## α-silicon nitride, biaxially strained by -1.5% in the (0001) plane
GGA-PBE results
relative change in the (0001) interplanar spacing: 0.865 %

## hexagonal CO<sub>2</sub> (carbon dioxide) (space group P6<sub>4</sub>22)
HSE06@PBE results
calculated band gap E<sub>g</sub>: 8.67 eV

## rhombohedral Nb<sub>2</sub>Hf<sub>3</sub>CN<sub>4</sub> (space group R-3m), sheared by +1.8% between the [1-100] and [0001] axes
GGA-PBEsol results
mean nearest-neighbour distance: 2.205 Å
shortest N nearest-neighbour distance: 2.209 Å
largest N–ligand distance in the first coordination shell: 2.285 Å

## ThO2 (space group Fm-3m), -2% biaxial strain in the (001) plane
GGA-PBEsol results
cell volume per atom: 14.0 Å³ per atom
experimental value: unstrained ThO2 (Fm-3m): volume 14.63 Å³/atom (diffraction)

## monoclinic ordered In<sub>0.75</sub>Ga<sub>0.25</sub>Te<sub>0.375</sub>Se<sub>0.625</sub> (space group Pm), biaxially strained by -1% in the (001) plane
MACE-MPA-0+D3(BJ) (machine-learned potential) results
cell volume per atom: 30.1 Å³ per atom

## Hf2SnSiO8 (space group P-1), +0.5% biaxial strain in the (010) plane
PET-OMat-S+D3(BJ) (machine-learned potential) results
strain energy: 0.652 meV/atom
average in-plane stress (σ<sub>xx</sub> + σ<sub>yy</sub>)/2 (tensile > 0): 1.826 GPa

## monoclinic ordered W<sub>0.6</sub>Mo<sub>0.4</sub> (space group C2/m), biaxially strained by -2% in the (010) plane
PET-OMAD-S (machine-learned potential) results
cell volume per atom: 15.3 Å³ per atom

## monoclinic ordered W<sub>0.375</sub>Mo<sub>0.625</sub>N (space group Cm), biaxially strained by +2% in the (001) plane
GGA-PBE results
cell volume per atom: 10.5 Å³ per atom

## hexagonal ordered Si<sub>0.5</sub>Ge<sub>0.5</sub> (space group P-6m2)
Tersoff (force field) results
C<sub>44</sub>: 50.08 GPa
ν<sub>VRH</sub>: 0.235
Vickers hardness (empirical model): 8.363 GPa
aggregate compressional wave velocity V<sub>P</sub>: 6.381 km s⁻¹
isotropic aggregate V<sub>S</sub>: 3.754 km s⁻¹
elastic Debye temperature θ<sub>D</sub>: 447.0 K

## A15 niobium-germanium
GGA-PBE results
density of electronic states g(E) within roughly 0.2 eV on either side of the Fermi level: 1.423 states/eV per atom

## tetragonal Sn<sub>2</sub>Co<sub>3</sub>Mn<sub>3</sub> (space group P4mm), uniaxial [100] strain of +2.25%, laterally clamped
GGA-PBEsol results
remark: not the ground state
magnetization M: 1.40 μB/atom

## orthorhombic Ga<sub>2</sub>InP<sub>3</sub> (space group Cmc2<sub>1</sub>)
GGA-PBEsol results
cell volume per atom: 21.7 Å³ per atom

## InVO4 (space group I41/a), -0.75% uniaxial strain along [110]
GGA-PBEsol results
conduction-band effective mass: 1.11 m₀

## rhombohedral TiAl<sub>2</sub>PbO<sub>6</sub> (space group R32)
SevenNet-0 (machine-learned potential) results
cell volume per atom: 10.6 Å³ per atom

## vacancy-ordered double perovskite Rb2ZrCl6 (space group Fm-3m)
BLYP results
formation energy: -2.23 eV per atom

## orthorhombic ordered Ba<sub>0.5</sub>Ca<sub>0.5</sub>ZrO<sub>3</sub> (space group Amm2)
GGA-PBEsol results
cell volume per atom: 14.3 Å³ per atom

## tetragonal CaBSiN (space group P4/nmm)
PET-OMAD-S (machine-learned potential) results
lowest optical-branch frequency at the BZ center (negative for an imaginary mode): 120.0 1/cm

## Sn2GeSi3N8 (space group Pm), -2.4% uniaxial strain along [001]
PBE+D3 results
conduction-band effective mass: 0.33 m₀

## rhombohedral AlSc<sub>3</sub>Zn<sub>2</sub>O<sub>8</sub> (space group R-3m), (0001) biaxial strain, ε<sub>∥</sub> = +2%, ε<sub>⊥</sub> = 0
PET-MAD-S 1.6 (machine-learned potential) results
strain energy: 10.93 meV/atom
average in-plane stress (σ<sub>xx</sub> + σ<sub>yy</sub>)/2 (tensile > 0): 7.439 GPa

## tetragonal LiInO<sub>2</sub> (lithium indium oxide) (space group I4<sub>1</sub>/amd), biaxially strained by +3.6% in the (001) plane
GGA-PBEsol results
remark: without LO-TO splitting
highest-frequency Γ mode without LO–TO splitting: 513 1/cm

## tetragonal Ag<sub>3</sub>Li (space group I4/mmm)
LDA results
density ρ: 8.947 g cm⁻³
mean nearest-neighbour distance: 2.779 Å
a: 3.930 Å
length of lattice vector c: 7.946 Å
mean bond length between the Li site and its 12 nearest neighbours: 2.789 Å

## monoclinic ZnMg<sub>5</sub>O<sub>6</sub> (space group C2/m), biaxially strained by -1% in the (001) plane
GGA-PBE results
a: 9.894 Å
b lattice parameter: 2.986 Å
length of lattice vector c: 8.564 Å
density ρ: 4.099 g cm⁻³
mean nearest-neighbour distance: 2.106 Å
shortest O nearest-neighbour distance: 2.095 Å

## cubic cesium tin bromide, +1% [110] uniaxial strain
GGA-PBE results
remark: without LO-TO splitting
highest-frequency Γ mode without LO–TO splitting: 42 1/cm

## orthorhombic ordered Hf<sub>0.5</sub>Zr<sub>0.5</sub>NbO<sub>4</sub> (space group Pmm2), (001) biaxial strain, ε<sub>∥</sub> = +1%, ε<sub>⊥</sub> = 0
GGA-PBEsol results
remark: doubtful: the average over energy may be far from the value at the Fermi level itself, and can even change the other way
density of electronic states g(E) within roughly 0.4 eV on either side of the Fermi level: 0.488 states/eV per atom

## ScSb3SeTe5, sheet
GGA-PBEsol results
lowest optical-branch frequency at the BZ center (negative for an imaginary mode): 43.63 1/cm

## tetragonal MnO<sub>2</sub> (manganese dioxide) (space group P4<sub>2</sub>nm), at 4 GPa
r²SCAN results
harmonic mean of the directional hole effective masses: 1.694 m₀
highest spin magnetic moment among all atomic sites: 2.369 μB
experimental value: MnO2 (P42/mnm) at ambient pressure: ordered moment 2.34 μB (for Mn)

## monoclinic TiTa<sub>5</sub>C<sub>6</sub> (space group C2/m)
SevenNet-0 (machine-learned potential) results
formation energy: -0.71 eV per atom

## Ti2C (space group Fd-3m), +1.6% biaxial strain in the (110) plane
GFN1-xTB (tight binding) results
cell volume per atom: 12.9 Å³ per atom

## L12 Fe<sub>3</sub>Pt
GGA-PBE results
C<sub>12</sub>: 168.5 GPa
C<sub>44</sub>: 63.20 GPa
highest spin magnetic moment among all atomic sites: 2.720 μB
ν<sub>VRH</sub>: 0.420
experimental value: ordered moment 2.7 μB (Cu3Au type, for Fe, 4.2 K, atomically ordered)

## cubic perovskite barium titanate, biaxially strained by +0.8% in the (001) plane
GGA-PBE results
strain energy: 1.380 meV/atom
average in-plane stress (σ<sub>xx</sub> + σ<sub>yy</sub>)/2 (tensile > 0): 2.385 GPa

## monoclinic Sn<sub>2</sub>OF<sub>5</sub> (space group C2/m)
GGA-PBEsol results
a: 9.120 Å
b lattice parameter: 6.665 Å
length of lattice vector c: 8.225 Å
density ρ: 5.167 g cm⁻³
mean nearest-neighbour distance: 2.006 Å
β (conventional cell): 116.4 degrees
experimental value: a = 9.16, b = 6.643, c = 8.339 Å (293 K, diffraction structure refinement, on the paper's own axes)

## alpha-copper indium diselenide, biaxially strained by +1% in the (110) plane
GGA-PBE results
calculated band gap E<sub>g</sub>: 0.00 eV
experimental value: unstrained CuInSe2 (I-42d): band gap 1.01 eV